First-principles data

Within r2SCAN meta-GGA, orthorhombic Cs1 K1 Sb3 in Fmmm is found to have a formation energy of -0.48 eV per atom.

Within r2SCAN meta-GGA, cubic Mn2 Sc1 in Fd-3m is found to have a calculated band gap of 0.00 eV.

orthorhombic O6 Sn1 Sr2 Ti1 in Pmm2 was studied in HSE06 hybrid DFT, where its calculated smallest direct gap equals 4.548 eV.

Within r2SCAN meta-GGA, tetragonal C1 Cr1 Fe2 Sn1 in P4/mmm (ε_biax = +1% in the (001) plane) (remark: doubtful) is found to have an orbital moment of the most magnetic element of 0.048 μB, an energy relative to the unstrained cell of 3.008 meV/atom and a mean in-plane stress, positive in tension of 3.365 GPa.

cubic Pt3 Ta1 in Fm-3m (in the TaCu3 lattice) was studied in DFT (PBEsol), where its density of states within about 0.2 eV of the Fermi level equals 0.657 states/eV per atom and its mean Fermi velocity equals 4.813 10⁵ m/s.

beta-SnSe in Cmcm ((001)-plane biaxial strain: +3%, cell clamped out of plane) was studied in rVV10, where its calculated band gap equals 0.44 eV. In experiments on unstrained SnSe (Pnma), the band gap is 0.91 eV (300 K, optical absorption edge).

Within DFT (PBEsol), monoclinic Ag1 In1 Sn1 in C2/m (ε_[001] = +2%, uniaxial) is found to have a volume of 24.2 Å³ per atom.

tetragonal Al1 Co4 Fe2 Ga1 in P4/nmm was studied in DFT (PBEsol), where its volume equals 11.2 Å³ per atom.

orthorhombic Hg3 Se2 Te1 in Cmc21 (ε_[001] = -2%, uniaxial) was studied in r2SCAN meta-GGA, where its lattice constant a equals 13.48 Å, its lattice constant b equals 7.771 Å, its lattice constant c equals 7.180 Å, its density equals 7.833 g/cm³, its mean distance to the nearest neighbour equals 2.707 Å and its shortest distance from Se to its first shell of neighbours equals 2.684 Å.

RhCo2Ru2Al5 in P4/mmm was studied in HSE06 hybrid DFT (remark: doubtful), where its density of states within about 0.2 eV of the Fermi level equals 0.225 states/eV per atom.

tetragonal Nb1 O6 Ta1 V1 in P42nm was studied in DFT (PBEsol) (remark: not the ground state), where its formation energy equals -2.68 eV per atom.

Within HSE06 hybrid DFT, rhombohedral BiAlO3 (ε_biax = -0.5% in the (11-20) plane) is found to have a lattice constant a of 5.348 Å, a lattice constant c of 13.29 Å, a density of 8.562 g/cm³, a mean distance to the nearest neighbour of 1.947 Å, a shortest distance from Bi to its first shell of neighbours of 2.270 Å and a longest distance from Bi to its first shell of neighbours of 2.537 Å. When unstrained BiAlO3 (R3c) is measured, a = 5.375, c = 13.391 Å (powder). When unstrained BiAlO3 (perovskite, R3c) is measured, the density is 8.201 g/cm³ (from unit-cell volume).